GaInMnTe4 in I-4 / r2SCAN (remark: not the ground state) / mean electron mass: 0.68 electron masses
AlGaN3Sc in P3m1 / PET-MAD-S 1.6 (machine-learned potential) / lowest optical phonon at the zone centre (negative if imaginary): 140.4 cm⁻¹
Ba4SrTe5 in R-3m, +3.6% uniaxial strain along [0001] / rev-vdW-DF2 / volume: 42.6 Å³ per atom
ScSi2 in P6/mmm / r2SCAN / density of states within about 0.2 eV of the Fermi level: 0.593 states/eV per atom / mean Fermi velocity: 6.188 10⁵ m/s
Ag2CuS4Si in I-4 / HSE12s / volume: 20.5 Å³ per atom
Nb2VMn3 in P4/mmm / r2SCAN (remark: without LO-TO splitting) / top optical phonon: 344 cm⁻¹
CsF3Sr in R-3c / r2SCAN / density: 4.297 g/cm³ / mean distance to the nearest neighbour: 2.530 Å / lattice constant a: 6.746 Å / lattice constant c: 16.33 Å / mean distance from the Sr site to its 6 nearest neighbours: 2.394 Å
AgCuGa2STe3 in Cm / HISS / theoretical band gap: 0.99 eV
gamma-O2Te, -1.2% strain applied along the [100] axis / r2SCAN / volume: 15.7 Å³ per atom [measured: unstrained O2Te (P212121): volume = 15.23 Å³/atom (diffraction)]
Nb2TaMo3 in Cmm2 / vdW-DF3-opt1 / theoretical band gap: 0.00 eV
In2N4ScY in P4/mmm, +3.6% equibiaxial strain in (001), other strain components zero / PET-OMAD-S (machine-learned potential) / energy relative to the unstrained cell: 36.29 meV/atom / mean in-plane stress, positive in tension: 11.71 GPa
KNO2 in Imm2 / LDA / energy of formation: -1.20 eV per atom [measured: KNO2 (rhombic): formation enthalpy = -88.39 kcal/mol, or -0.9582 eV/atom (298 K)]
CaCu2ScSi2 in P-3m1 / PBEsol / resistivity times mean free path, ρλ (in the basal plane): 16.70 10⁻¹⁶ Ω m² / resistivity times mean free path, ρλ (along c): 21.58 10⁻¹⁶ Ω m² / Poisson's ratio (Hill average): 0.226 / longitudinal speed of sound in a polycrystal: 6.072 km/s / transverse speed of sound in a polycrystal: 3.612 km/s / elastic Debye temperature: 461.8 K
Ni3O6Pt in R3 / TM / volume: 9.8 Å³ per atom
CsPSn in R3m / PBEsol (remark: without LO-TO splitting) / top optical phonon: 286 cm⁻¹
Al3CuTi2 in Cmmm, at the lattice parameters of Ti2PtAl3 / HSE06 / density of states within about 0.2 eV of the Fermi level: 0.297 states/eV per atom